First-principles data

Formula	Symmetry	Case	expt.	Theory	Mean atomic volume [Å3/atom]
monoclinic PtNi3GeSi3	Pm	+1.5% isotropic strain within the (010) plane	-	PET-MAD-S 1.6 (machine-learned potential)	13.2
rhombohedral CuIn	R-3m	at 20 GPa	-	PET-MAD-S 1.6 (machine-learned potential)	14.9
SnGeO4	Cmmm	-	-	r2SCAN	10.7
hexagonal SrTiO3	P63/mmc	+2.4% isotropic strain within the (0001) plane	unstrained SrTiO3 (Pm-3m): volume = 11.91 Å³/atom (diffraction)	CHGNet 0.3.0 (machine-learned potential)	13.1
monoclinic MgCdZn4O6	Cm	-2.4% [010] uniaxial strain	-	SevenNet-l3i5+D3(BJ) (machine-learned potential)	12.7
h-BN	P63/mmc	-	volume = 9.04 Å³/atom (diffraction)	LDA	8.8
tetragonal KHF2	I4/mcm	+1.5% [100] uniaxial strain	unstrained KHF2 (I4/mcm): volume = 13.68 Å³/atom (diffraction)	LDA	12.2
MgZn	Pm-3m	-	-	r2SCAN	17.3
orthorhombic SmLaRh2Pt2	Imm2	-1.5% isotropic strain within the (001) plane	-	MACE-MPA-0 (machine-learned potential)	19.2
rhombohedral GaP	R-3m	-	GaP (F-43m): volume = 20.24 Å³/atom (diffraction)	PBEsol	20.2
β-Co	-	-	volume = 11.17 Å³/atom (diffraction)	PBE	11.0
zinc-blende BeO	-	+1.6% isotropic strain within the (111) plane	unstrained BeO (P63mc): volume = 6.90 Å³/atom (diffraction)	PET-OMat-S (machine-learned potential)	7.3
antiperovskite Sm3InN	-	-	volume = 23.64 Å³/atom (diffraction)	PBE	25.1
rhombohedral In3Al4P3As4	R3m	at 1.5 GPa	-	PBEsol	23.5
SrCaRu2O6	I-42m	-3% uniaxial strain along [100]	-	PBE	11.9
WMoC	I-4m2	-	-	PBE	12.5